MoSi7Se8S7Cl in No. 1 | r²SCAN+rVV10 | ρ_calc 3.34 g/cc | ΔE vs. competing phases 114 meV atom⁻¹ | E_coh per atom 4.07 eV/atom
YMgSiO4F in No. 15 | HSE06 | calculated smallest direct gap 7.20 eV
HfGe2 (hafnium germanide) in No. 59 | r2SCAN | volume 18.1 A^3/atom; vs experiment: HfGe2 (Cmcm): volume = 18.03 Å³/atom (diffraction)
LiMgB15C3N12 in P-3 | r2SCAN | volume 9.4 A^3/atom
Ti2SiSeS in No. 129 | r2SCAN | volume 16.6 A^3/atom
BaNb2O4 in P63/mmc | r2SCAN | ρ_calc 6.39 g/cc | ΔE vs. competing phases 105 meV atom⁻¹ | E_coh per atom 6.54 eV/atom
Sr4AsI5(001) in No. 10 | r²SCAN+rVV10 | ionisation energy I at the semilocal level 5.47 eV | electron affinity χ from a semilocal functional 3.46 eV
Mg5Zn7O12 (magnesium zinc oxide) in No. 6 | r²SCAN+rVV10 | formation energy per atom -2.19 eV/atom
OsSi4P4 in No. 1 | r2SCAN | ρ_calc 4.66 g/cc | ΔE vs. competing phases -75 meV atom⁻¹ | E_coh per atom 4.86 eV/atom
CuScS2 (copper scandium sulfide) in No. 156 | r2SCAN | net spin moment 0.00 μB per atom
BiReO5 (bismuth rhenium oxide) in No. 2 | rev-vdW-DF2 | net spin moment 0.00 μB per atom
NdEuNi4 intermetallic in No. 216 | r2SCAN | ρ_calc 9.33 g/cc | ΔE vs. competing phases 17 meV atom⁻¹ | density of states at the Fermi level 1.02 per eV per atom
In2SiO5 in No. 15 | the study of doping limits (r²SCAN, against HSE06's band edges) | p-type pinning energy relative to the VBM 1.18 eV | n-type doping limit below the CBM -1.26 eV
NaInGeSe4 in Pnma | r²SCAN+rVV10 | formation energy per atom -0.70 eV/atom
Sc6InHf2As3S9 in P-3m1 | r2SCAN | volume 24.7 A^3/atom
Al3SbTe3 in No. 164 | derived from HSE06, and from the study of doping limits (r²SCAN+rVV10, against HSE06's band edges) | Fermi energy range ΔEF between the two doping limits 0.92 eV
ordered Ga0.5Al0.5As in No. 186 | r²SCAN+rVV10 | average surface energy γ_avg of the Wulff particle 0.95 J/m² | flatness of the Wulff construction 1
Y2Se3 (yttrium selenide) in No. 62, start: r²SCAN | G0W0 from r²SCAN | smallest vertical quasi-particle gap at the G₀W₀ level with an r²SCAN reference 1.44 eV | smallest vertical gap minus band gap by single-shot GW on r2SCAN orbitals 0.00 eV
Ni2Rh2As5 in P-6m2, (0001) surface, no spin | r2SCAN | E_vac − EF 4.95 eV
LaMg2PN4 in No. 152 | r2SCAN | formation energy per atom -1.21 eV/atom
NiAs2O6(0001) in No. 162 | r2SCAN | surface energy per unit area 0.90 J/m²
SmThGe2 (samarium thorium germanide) in No. 63 | PBEsol | volume 25.4 A^3/atom
Y7As3Se6 in No. 162 | r2SCAN | ρ_calc 5.00 g/cc | ΔE vs. competing phases 7 meV atom⁻¹ | E_coh per atom 5.34 eV/atom
BeRh2O4 (beryllium rhodium oxide) in No. 227, (311)-oriented surface | r2SCAN (remark: may be polar) | surface energy per unit area 1.76 J/m²
La2Si2O7 in P-1 | r2SCAN | ρ_calc 4.80 g/cc | E_coh per atom 6.80 eV/atom; vs experiment: La2Si2O7 (monoclinic, P21/c): density = 4.85 g/cm³
CsCu2NbS4 (cesium copper niobium sulfide) in No. 17 | r²SCAN+rVV10 | net spin moment 0.00 μB per atom
BiMnSbS4 in No. 4 | r²SCAN+rVV10 | ρ_calc 5.18 g/cc | E_coh per atom 3.60 eV/atom
Mg3TeO6 in No. 206 | r2SCAN | formation energy per atom -2.31 eV/atom
ZrCl3 (zirconium chloride) in No. 193, (21-30)-oriented surface, slab: large | r2SCAN | DFT-r2SCAN adsorption energy of atomic hydrogen 0.37 eV | DFT-r2SCAN CO adsorption energy -0.04 eV | E_ads(H) − E_ads(CO) (r²SCAN) 0.41 eV
CoRuSiP in Pmn21, (120) surface, no spin | r2SCAN | surface energy per unit area 2.11 J/m²
Th3Os4Si4 in I-43m | r2SCAN | ρ_calc 12.30 g/cc | ΔE vs. competing phases 69 meV atom⁻¹ | E_coh per atom 6.98 eV/atom | density of states at the Fermi level 0.15 per eV per atom
Zr2NbGe2 (zirconium niobium germanide) in No. 71 | r2SCAN | average formation energy E_f for a vacancy set 2.10 eV